Computed values

crystal & space group & system & method & cell volume per atom [Å3/atom] & measured \\
\hline
Hg3Zn & Pm-3m & - & PBE+D4 & 22.0 & - \\
In$_2$AsAl$_2$N$_5$ & R3m, no. 160 & - & PBEsol & 13.0 & - \\
H$_4$AsF & P6$_3$mc, no. 186 & - & r2SCAN+D4 & 26.5 & - \\
Ta$_3$NbC$_2$ & Cm, no. 8 & - & r²SCAN & 13.9 & - \\
rock-salt ZnO & Fm$\bar{3}$m, no. 225 & +0.8% isotropic strain within the (001) plane & PBE+D3(BJ) & 10.1 & unstrained ZnO (P63mc): volume 11.90 Å³/atom (293 K, diffraction) \\
CO$_2$ & R32, no. 155 & - & PBE & 9.4 & CO2 (Pa-3): volume 14.82 Å³/atom (150 K, diffraction) \\
NbW3Se8 & Pmm2 & - & r2SCAN+D3(BJ) & 20.8 & - \\
ZrAs & F$\bar{4}$3m, no. 216 & - & revPBE & 28.1 & ZrAs (P63/mmc): volume 20.16 Å³/atom (diffraction) \\